## MnFeCo₂Pt₂Ni₂ in Pmmm, 1 + 1 superlattice
PBE results
density of states within about 0.4 eV of the Fermi level: 0.967 states/eV per atom
spin polarisation near the Fermi level: -25.52 %
largest spin moment on one atom: 3.357 μB

## CsCl-type LiAg
PBE results
bulk modulus: 42 GPa

## GaSbAl₂N₂As₂ in P3m1, 2 + 2 superlattice
PBEsol results
density: 4.731 g/cm³
mean distance to the nearest neighbour: 2.111 Å
lattice constant a: 3.818 Å
lattice constant c: 23.54 Å
mean distance from Ga to its 3 nearest neighbours: 2.254 Å
mean distance from Sb to its 3 nearest neighbours: 2.245 Å

## FeCoB₂ in Amm2
PBEsol results
lattice constant a: 3.001 Å
lattice constant b: 2.813 Å
lattice constant c: 7.242 Å
density: 7.411 g/cm³
mean distance to the nearest neighbour: 1.958 Å
mean distance from Co to its 7 nearest neighbours: 2.097 Å

## Hf₂PtAl in Pmmm
MACE-MPA-0 (machine-learned potential) results
volume: 18.4 Å³ per atom

## CsTlCl₃ in Fm-3m
PBE results
volume: 36.5 Å³ per atom

## WCrN2 in P63/mmc
PBE results
density of states within about 0.4 eV of the Fermi level: 0.603 states/eV per atom

## CuTaO₃ in R-3c
PBEsol results
remark: doubtful
hole mass (harmonic mean over directions): 3.051 m_e

## ZrTiSe₂S₂ in P-3m1, 2 + 2 superlattice
r2SCAN+rVV10 results
calculated band gap: 0.00 eV

## CdSc₂Se₄, isolated sheet, two layers, turned 180°, Se over Sc
PBEsol results
remark: doubtful
electron affinity: 4.30 eV

## Fe₂Ni₂Co in P4/n, 2 + 2 superlattice
PBEsol results
largest spin moment on one atom: 2.586 μB

## hcp Pd
PBEsol results
density: 12.11 g/cm³
mean distance to the nearest neighbour: 2.720 Å
lattice constant a: 2.720 Å
lattice constant c: 4.556 Å
mean distance from Pd to its 12 nearest neighbours: 2.744 Å
lab value: Pd (Fm-3m): density 12 g/cm³ (near STP)

## Co2Pt2CuNi in Pmn21, 2 + 2 superlattice
PBEsol results
density: 14.21 g/cm³
mean distance to the nearest neighbour: 2.539 Å
lattice constant a: 2.638 Å
lattice constant b: 7.194 Å
lattice constant c: 7.762 Å
mean distance from Ni to its 12 nearest neighbours: 2.580 Å

## CoIr in P-6m2, 1 + 1 superlattice
PBEsol results
remark: not the ground state
density of states within about 0.4 eV of the Fermi level: 1.313 states/eV per atom
spin polarisation near the Fermi level: 5.57 %
largest spin moment on one atom: 1.497 μB
Drude plasma energy (in the basal plane): 6.309 eV
resistivity times mean free path, ρλ (mean over directions): 5.123 10⁻¹⁶ Ω m²
resistivity times mean free path, ρλ (in the basal plane): 6.199 10⁻¹⁶ Ω m²

## Zn₄TeSSe₂ in P3m1, 1 + 1 superlattice
rev-vdW-DF2 results
electron effective mass: 0.09 electron masses

## Lu2Au2SnGe in P3m1, 2 + 2 superlattice
PET-OMAD-S (machine-learned potential) results
volume: 20.8 Å³ per atom

## MoSe₂, isolated sheet, two layers, parallel, Se over Mo
r2SCAN+rVV10 results
remark: doubtful
ionization energy: 5.28 eV

## PdPtGe₂ in Pmc2₁
WC results
density of states within about 0.4 eV of the Fermi level: 0.270 states/eV per atom

## TlGaSeTe in R3m
PBE+D3(BJ) results
formation energy: -0.18 eV per atom

## Mo
PBE results
lattice constant a: 3.162 Å
density: 10.08 g/cm³
mean distance to the nearest neighbour: 2.738 Å
mean distance from Mo to its 8 nearest neighbours: 2.738 Å
lab value: a = 3.147 Å (bcc, 293 K), density 10.2 g/cm³ (cubic)

## Cu₄O₂SeS in P2, 1 + 1 superlattice
RPBE results
remark: doubtful: it includes the strain energy of another functional's geometry
formation energy: -0.15 eV per atom

## SrPtAs in P6₃/mmc
PET-OMAD-S (machine-learned potential) results
formation energy: -0.98 eV per atom

## Fe₂MnCoB₄ in Pm, 1 + 1 superlattice
TPSS results
density of states within about 0.4 eV of the Fermi level: 0.635 states/eV per atom
spin polarisation near the Fermi level: -51.02 %
largest spin moment on one atom: 1.621 μB

## NaAsSe₂ in Cm
PBEsol results
highest zone-centre vibration of the computed cell: 285.0 cm⁻¹

## ScNbSi2 in Pmn21
PET-OMAD-S (machine-learned potential) results
bulk modulus: 134 GPa

## TaNbO₄F₂ in P4/mmm, 1 + 1 superlattice
r²SCAN results
remark: doubtful: it includes the strain energy of another functional's geometry
formation energy: -3.04 eV per atom

## AlSb
PBE+D3(BJ) results
Vickers hardness (empirical estimate): 4.453 GPa
longitudinal speed of sound in a polycrystal: 4.697 km/s
transverse speed of sound in a polycrystal: 2.632 km/s
elastic Debye temperature: 283.8 K
lab value: Knoop hardness 4 GPa, longitudinal speed of sound 4.85 km/s (298 K), transverse speed of sound 2.84 km/s, Debye temperature 292 K

## Li2Al2P2IBr in P3m1, 1 + 1 superlattice
PBE results
density of states within about 0.4 eV of the Fermi level: 0.301 states/eV per atom

## CaPbCl₄ in R-3m, 1 + 1 superlattice
PBEsol results
bulk modulus: 43 GPa

## TiSe₂, isolated sheet, two layers, parallel, Se over a deeper Se
PBE+D3(BJ) results
lattice constant a: 3.477 Å
mean distance to the nearest neighbour: 2.543 Å
height between the outermost atoms: 9.075 Å
spacing of the two layers' centres: 5.938 Å

## ordered Si₀.₅Ge₀.₅ in Pmma, 2 + 2 superlattice
Tersoff (force field) results
volume: 21.3 Å³ per atom

## VS2, sheet, two layers, parallel, S over V
LDA results
magnetic moment: 0.00 μB per atom